First-principles data

ZrSSe (C2/m); HSE06@PBE; computed bandgap: 1.21 eV; vs experiment: ZrSSe (alloy, P-3m1): band gap 1.32 eV (optical absorption)